Calculated properties

Within AM05, the cesium yttrium silver fluoride Cs2YAgF6 (space group Fm-3m) is found to have a hole mass (harmonic mean over directions) of 2.455 m_e.

Within GGA-PBE, the chromium nickel arsenide CrNiAs (space group P-62m) (-2.4% biaxial strain in the (0001) plane) (remark: doubtful) is found to have a density of states within about 0.2 eV of the Fermi level of 0.526 states/eV per atom and an energy relative to the unstrained cell of 10.23 meV/atom.

Experiment gives OsSi (P213) a band gap of 0.34 eV (direct). Within RPBE, FeSi-type osmium monosilicide (space group P2_13) is found to have a calculated band gap of 0.5 eV.

Within r²SCAN, Cs2Ca2Cl3Br3 (space group Pmm2) (remark: doubtful) is found to have a hole mass (harmonic mean over directions) of 1.465 m_e.

TaNbCN (space group P-6) (+1% uniaxial strain along [0001]) was studied in r²SCAN, where its density of states within about 0.4 eV of the Fermi level equals 0.326 states/eV per atom.

yttrium phosphide (YP) (space group Fm-3m) was studied in revTPSS, where its density of states within about 0.2 eV of the Fermi level equals 0.109 states/eV per atom.

SnGeSi2O8 (space group C2) (-1% biaxial strain in the (010) plane) was studied in rigid-ion Morse (force field), where its mean in-plane stress, positive in tension equals -0.129 GPa.

the Pt-Cu compound PtCu2 (space group P-3m1) (+1% biaxial strain in the (0001) plane) was studied in SCAN, where its density of states within about 0.2 eV of the Fermi level equals 0.360 states/eV per atom and its mean Fermi velocity equals 8.386 10⁵ m/s.

Within GGA-PBEsol, the tantalum niobium phosphide TaNbP4 (space group Cm) (+2.4% uniaxial strain along [100]) is found to have a lattice constant a of 9.037 Å, a lattice constant b of 3.236 Å, a lattice constant c of 7.480 Å, a density of 6.959 g/cm³, a mean distance to the nearest neighbour of 2.465 Å and a shortest distance from Nb to its first shell of neighbours of 2.556 Å.

Experimentally, unstrained ZnCO3 (smithsonite, R-3c) has a static permittivity of 9.5. smithsonite (zinc carbonate) (space group R-3c) (-3.6% uniaxial strain along [0001]) was studied in GGA-PBEsol, where its static dielectric constant equals 10.

Within GGA-PBEsol, the hafnium niobium nitride HfNbN2 (space group P4/mmm) is found to have a volume of 11 Å³/atom.

the indium gallium aluminum sulfide In2GaAlS6 (space group P-6m2) was studied in GGA-PBE, where its volume equals 21 Å³/atom.

Measurements on Si3N4 (Fd-3m) find a formation enthalpy of -776 kJ/mol, or -1.149 eV/atom (powder, oxide melt drop solution calorimetry). Within SCAN, spinel silicon nitride (remark: doubtful: it includes the strain energy of another functional's geometry) is found to have a formation energy of -1.2 eV/atom.

Within GGA-PBE, the lead silicide PbSi3 (space group P-3m1) (on the lattice of SnSi3) is found to have a density of states within about 0.2 eV of the Fermi level of 0.145 states/eV per atom.

Within r²SCAN, HfTiSi4 (space group Amm2) (remark: doubtful: it includes the strain energy of another functional's geometry) is found to have a formation energy of -0.5 eV/atom.

Within MACE-MPA-0 (machine-learned potential), the cadmium scandium tin oxide CdSc2SnO6 (space group P-6m2) is found to have a bulk modulus of 111 GPa.